formula & symmetry & system & functional & calculated band gap [eV] & expt. \\
\hline
Zr3Au2Cd & P4/mmm & - & DFT-HSE06 & 0.00 & - \\
α-lithium metagallate & - & - & MVS & 5.39 & LiGaO2 (Pna21): band gap = 5.6 eV (powder, optical band gap) \\
ScTi & Pmma & - & PBEsol+DMFT & 0.00 & - \\
Cs2Cd2SSe2 & C2/m & on the lattice of Rb2Cd2SSe2 & optB86b-vdW & 1.43 & - \\
Ti4TaNbMo6 & Cm & - & SOGGA & 0.00 & - \\
SnTeSe4 & C2/m & - & DFT-PBEsol & 0.19 & - \\
phosphorus(III) fluoride (PF3) & Ama2 & at 1 GPa & r2SCAN+D3(BJ) & 6.13 & - \\
YScO4 & Cm & at 9 GPa & M06-SX & 6.01 & - \\
Ca2CuSi & Amm2 & - & DFT-HSE06 & 0.00 & - \\
palmierite-type strontium orthovanadate & - & +1.5% biaxial strain in the (10-10) plane & LC-ωPBE & 10.77 & unstrained Sr3V2O8 (R-3m): band gap = 3.45 eV (powder, 295 K, UV-visible diffuse reflectance) \\
ordered MgSe0.125S0.125Te0.75 & Pm & - & DFT-PBEsol & 2.34 & - \\
elemental nitrogen (N) & C2/c & at 2 GPa & TASK & 8.10 & N2 (Pa-3): optical gap = 8.5 eV (film, 6 K, VUV absorption) \\
Fr4AuBr3 & Cmmm & - & MS0 & 3.50 & - \\
YSc2InN4 & Pmm2 & -2% biaxial strain in the (010) plane & DFT-HSE06 & 1.82 & - \\
NaRhF6 & R-3 & -1.6% biaxial strain in the (0001) plane & DFT-PBEsol & 0.00 & - \\
chalcopyrite ZnSiP2 & I-42d & +1.6% uniaxial strain along [100], other dimensions held & DFT-r2SCAN & 1.55 & unstrained ZnSiP2 (chalcopyrite, I-42d): band gap = 2.1 eV \\